At the WC level, ZnAsP (space group R3m) (remark: doubtful: it includes the strain energy of another functional's geometry) shows an E_form of 0.19 eV per atom.

According to r²SCAN, Hf2CoSb (hafnium cobalt antimonide) (space group P21/m) has an E_form of -0.48 eV per atom.

At the optB86b-vdW level, HfSiC2 (space group Pmc21) (remark: doubtful: it includes the strain energy of another functional's geometry) shows an E_form of -0.19 eV per atom.

At the r²SCAN level, Hf4GaSn intermetallic (space group Pbcm) (2:2 superlattice) shows an E_form of -0.39 eV per atom.

At the OFR2 level, Cu3Ru3Ir2 (space group P-6m2) (1 + 1 superlattice) (remark: doubtful: it includes the strain energy of another functional's geometry) shows an E_form of 0.22 eV per atom.

According to PBEsol, Ti2Ni3 intermetallic (space group Cmcm) has an E_form of -0.44 eV per atom.

At the revTPSS level, RhPt2Al2 (space group Cmmm) (remark: doubtful: it includes the strain energy of another functional's geometry) shows an E_form of -0.86 eV per atom.

At the rMS-RPBEl level, K2ZrTiO6 (potassium zirconium titanium oxide) (space group Cm) (1:1 superlattice) (remark: doubtful: it includes the strain energy of another functional's geometry) shows an E_form of -2.24 eV per atom.

According to PET-OMat-S (machine-learned potential), RbKAgP (space group Ama2) has an E_form of -0.33 eV per atom.

According to SCAN, Pd4AgAuSn2 intermetallic (space group P4/mmm) (1:1 superlattice) has an E_form of -0.38 eV per atom.

According to r²SCAN, YSiGe (space group P6/mmm) (1 + 1 superlattice) has an E_form of -0.53 eV per atom.

According to PBEsol, BeCu2SiSe2S2 (space group Amm2) (1:1 superlattice) has an E_form of -0.46 eV per atom.

According to PBEsol, B2 HfRu (space group Pm-3m) has an E_form of -0.76 eV per atom. Experiment gives it a formation enthalpy of -183.6 kJ/mol (calorimetry).

At the r²SCAN level, Mg2RuIrZn2 intermetallic (space group Cm) (2:2 superlattice) (remark: doubtful: it includes the strain energy of another functional's geometry) shows an E_form of -0.19 eV per atom.

At the LDA level, ZrPdGa (space group P63/mmc) shows an E_form of -0.81 eV per atom.

According to r²SCAN-L, VWNi8 intermetallic (space group Pmmm) (1:1 superlattice) (remark: doubtful: it includes the strain energy of another functional's geometry) has an E_form of -0.04 eV per atom.

At the TM level, IrGa2 intermetallic (space group C2/m) (remark: doubtful: it includes the strain energy of another functional's geometry) shows an E_form of -0.44 eV per atom.

According to PET-OMAD-S (machine-learned potential), HfZrGa2Sn4 (space group Cmmm) (1 + 1 superlattice) has an E_form of -0.27 eV per atom.

According to r²SCAN, GdNiGe (gadolinium nickel germanide) (space group P63/mmc) (remark: doubtful: it includes the strain energy of another functional's geometry) has an E_form of -0.73 eV per atom.

According to r²SCAN, MgSiO3 post-perovskite has an E_form of -2.87 eV per atom. When MgSiO3 (Pbca) is measured, the formation enthalpy is -1546 kJ/mol (298 K).

According to HSE06, SrInBi2 intermetallic (space group P4/mmm) has an E_form of -0.47 eV per atom.

At the rVV10 level, CoNi3Se4 (cobalt nickel selenide) (space group P-43m) shows an E_form of -0.22 eV per atom.

At the WC level, Fe2PtPdGe2 (iron platinum palladium germanide) (space group P4mm) shows an E_form of -0.26 eV per atom.

At the PBEsol level, MoCoNi2 (space group P4/mmm) shows an E_form of 0.01 eV per atom.

At the WC level, TiNb2Mo3 intermetallic (space group Cmmm) (remark: doubtful: it includes the strain energy of another functional's geometry) shows an E_form of -0.11 eV per atom.

According to MS0, ScHBr2 (space group P63/mmc) (remark: doubtful: it includes the strain energy of another functional's geometry) has an E_form of -1.51 eV per atom.

At the mBEEF level, Lu2BiO2 (lutetium bismuth oxide) (space group I4/mmm) (remark: doubtful: it includes the strain energy of another functional's geometry) shows an E_form of -2.78 eV per atom.

At the LDA level, HfTiGe4 (hafnium titanium germanide) (space group Amm2) (remark: doubtful: it includes the strain energy of another functional's geometry) shows an E_form of -0.53 eV per atom.

According to MACE-MPA-0 (machine-learned potential), TaNbAs4 (tantalum niobium arsenide) (space group P2/m) (1:1 superlattice) has an E_form of -0.51 eV per atom.

At the r²SCAN level, SrMg2CuIn intermetallic (space group I4mm) (remark: doubtful: it includes the strain energy of another functional's geometry) shows an E_form of -0.20 eV per atom.

According to MACE-MPA-0 (machine-learned potential), BaCuSi2 (barium copper silicide) (space group Cmcm) has an E_form of -0.27 eV per atom.

According to PBEsol, Cr3Fe3N2 (chromium iron nitride) (space group P312) (2:2 superlattice) has an E_form of -0.26 eV per atom.